First-principles data

crystal, symmetry, observed, theory, remark, result
BaZnSnSe4, I222, -, r²SCAN, -, formation energy from the elements -1.14 eV atom⁻¹
VZnC, #11, -, r²SCAN, -, formation energy from the elements -0.33 eV atom⁻¹
YOsAl, #74, -, r²SCAN, -, calculated energy gap 0.00 eV
YCr6Sn2Ge4, #191, -, PBEsol, -, crystallographic density D_x 7.98 g/cm³; ΔE vs. competing phases 114 meV atom⁻¹; electronic density of states at the Fermi level N(E_F) 0.79 per eV per atom
YCuGe, #194, -, r2SCAN+rVV10, -, net magnetic moment μ 0.00 μB/atom
Lu2VO5, #11, -, r2SCAN+U, -, calculated energy gap 1.48 eV
Ac4NiMn3O12, #128, -, r2SCAN+U, -, crystallographic density D_x 8.89 g/cm³; ΔE vs. competing phases 1 meV atom⁻¹; electronic density of states at the Fermi level N(E_F) 0.07 per eV per atom
NbGa3B2, #2, -, r²SCAN, -, crystallographic density D_x 6.24 g/cm³; ΔE vs. competing phases 52 meV atom⁻¹; cohesive energy per atom 4.88 eV atom⁻¹; electronic density of states at the Fermi level N(E_F) 0.20 per eV per atom
Cu2ScAlO4, #15, -, r²SCAN, -, crystallographic density D_x 4.86 g/cm³; ΔE vs. competing phases 46 meV atom⁻¹; cohesive energy per atom 5.75 eV atom⁻¹
Na3Pd2AuSe4, #8, -, r²SCAN, -, crystallographic density D_x 5.26 g/cm³; ΔE vs. competing phases 38 meV atom⁻¹; cohesive energy per atom 3.24 eV atom⁻¹
Fe3Ru3Ag, #25, -, r²SCAN, the magnetic order is undecided, net magnetic moment μ 1.15 μB/atom
Sc4B3Bi, #156, -, r²SCAN, -, volume per atom 16.6 A^3/atom
TiSi2N4, #227, -, r²SCAN, -, volume per atom 9.2 A^3/atom
Fe2ScSbS5, #1, -, r2SCAN+rVV10, -, largest local moment 3.19 Bohr magnetons; magnetization 0.00 T; FM stabilisation energy against the most favourable competing order -95 meV per magnetic atom
A15 Ti3Sb, -, volume = 17.76 Å³/atom (diffraction), r²SCAN, -, volume per atom 17.9 A^3/atom
Sr2Mg12Pb7, #147, -, r²SCAN, -, volume per atom 26.6 A^3/atom